Calculated properties

double perovskite Ba₂CaOsO₆ / DFT (PBE) / length of lattice vector a: 8.439 angstrom / mass per unit volume: 6.643 g/cm3 / average nearest-neighbor distance: 2.182 angstrom; vs expt.: a = 8.346 Å (B-site ordered cubic double perovskite, powder, 3.5 K, Rietveld refinement)
NbTi₃Si₂Ge₂ (space group Pmmm), pressure: 7.5 GPa / DFT (PBEsol) / length of lattice vector a: 3.552 angstrom / lattice constant b: 4.355 angstrom / cell length c: 7.467 angstrom / mass per unit volume: 6.295 g/cm3 / average nearest-neighbor distance: 2.567 angstrom / shortest center-to-vertex distance in the Ti coordination polyhedron: 2.542 angstrom
Hg₂AsCl (space group R3m) / DFT-LDA / length of lattice vector a: 4.392 angstrom / cell length c: 20.50 angstrom / mass per unit volume: 7.441 g/cm3 / average nearest-neighbor distance: 2.593 angstrom
CdHgS2 (space group P3m1) / DFT (PBE) / length of lattice vector a: 4.219 angstrom / cell length c: 6.866 angstrom / mass per unit volume: 5.916 g/cm3 / average nearest-neighbor distance: 2.576 angstrom
LiCuBr₂ (space group P4̄m2), under biaxial strain of -1.5% in the (001) plane / PBE+D3(BJ) / length of lattice vector a: 4.065 angstrom / cell length c: 5.276 angstrom / mass per unit volume: 4.386 g/cm3 / average nearest-neighbor distance: 2.477 angstrom / shortest center-to-vertex distance in the Li coordination polyhedron: 2.477 angstrom / maximum first-shell bond length around lithium: 2.477 angstrom
antiperovskite La3InN (space group Pm-3m) / DFT (PBEsol) / length of lattice vector a: 5.064 angstrom / mass per unit volume: 6.977 g/cm3 / average nearest-neighbor distance: 2.742 angstrom; vs expt.: a = 5.128 Å, density 6.821 g/cm³ (cubic, calculated from X-ray lattice parameter)
TiCoGe (space group P6̄2m) / DFT (PBEsol) / length of lattice vector a: 6.087 angstrom / cell length c: 3.720 angstrom / mass per unit volume: 7.487 g/cm3 / average nearest-neighbor distance: 2.438 angstrom / shortest center-to-vertex distance in the Ti coordination polyhedron: 2.592 angstrom / maximum first-shell bond length around titanium: 3.127 angstrom; vs expt.: a = 6.222, c = 3.727 Å (Fe2P type, hexagonal, X-ray diffraction)
CuSnF₆ (space group R3̄), +1% uniaxial deformation along [0001] / DFT (PBEsol) / length of lattice vector a: 5.150 angstrom / cell length c: 14.00 angstrom / mass per unit volume: 4.590 g/cm3 / average nearest-neighbor distance: 1.994 angstrom / shortest center-to-vertex distance in the Sn coordination polyhedron: 1.993 angstrom / maximum first-shell bond length around tin: 1.993 angstrom; vs expt.: unstrained CuSnF6 (R-3): a = 5.13, c = 13.82 Å (diffraction)
LuY₂Ni₂ (space group Pnnm) / DFT (PBE) / length of lattice vector a: 9.382 angstrom / lattice constant b: 12.67 angstrom / cell length c: 3.705 angstrom
BaAlSiH (space group P3m1) / DFT (PBEsol) / length of lattice vector a: 4.299 angstrom / cell length c: 5.072 angstrom / mass per unit volume: 3.956 g/cm3 / average nearest-neighbor distance: 2.140 angstrom / shortest center-to-vertex distance in the H coordination polyhedron: 1.747 angstrom / maximum first-shell bond length around hydrogen: 1.747 angstrom; vs expt.: a = 4.309 Å (powder)
BiSbSTe₂ (space group R3m), under biaxial strain of -1.2% in the (0001) plane / PBE+D3(BJ) / length of lattice vector a: 4.147 angstrom / cell length c: 29.30 angstrom / mass per unit volume: 7.057 g/cm3 / average nearest-neighbor distance: 2.916 angstrom / shortest center-to-vertex distance in the Bi coordination polyhedron: 3.017 angstrom / maximum first-shell bond length around bismuth: 3.271 angstrom
Co3Ni3Sn4TeS3 (space group Cm), -2.4% uniaxial strain along [010] / DFT (PBEsol) / length of lattice vector a: 9.558 angstrom / lattice constant b: 5.235 angstrom / cell length c: 9.379 angstrom / mass per unit volume: 7.880 g/cm3 / average nearest-neighbor distance: 2.310 angstrom / shortest center-to-vertex distance in the Sn coordination polyhedron: 2.618 angstrom
GdZn₂Al (space group R3̄m) / PBE+U / length of lattice vector a: 6.190 angstrom / cell length c: 21.23 angstrom
ordered Sn₀.₅Ge₀.₅S₂, free-standing 2D crystal, uniaxial strain of +1% in the sheet plane, transverse to the shortest primitive vector / DFT (PBE) / length of lattice vector a: 3.560 angstrom / lattice constant b: 6.260 angstrom / average nearest-neighbor distance: 2.480 angstrom / geometric thickness (center to center of the outermost atoms): 2.902 angstrom / shortest center-to-vertex distance in the S coordination polyhedron: 2.460 angstrom / maximum first-shell bond length around sulfur: 2.593 angstrom
ordered Zr₀.₂Ti₀.₈N (space group R3̄m) / DFT-LDA / length of lattice vector a: 3.003 angstrom / cell length c: 36.82 angstrom / mass per unit volume: 6.111 g/cm3 / average nearest-neighbor distance: 2.110 angstrom / shortest center-to-vertex distance in the Ti coordination polyhedron: 2.091 angstrom / maximum first-shell bond length around titanium: 2.107 angstrom
Ru₁₁Co (space group Pmm2) / DFT (PBE) / length of lattice vector a: 2.714 angstrom / lattice constant b: 12.77 angstrom / cell length c: 4.684 angstrom / mass per unit volume: 11.98 g/cm3 / average nearest-neighbor distance: 2.627 angstrom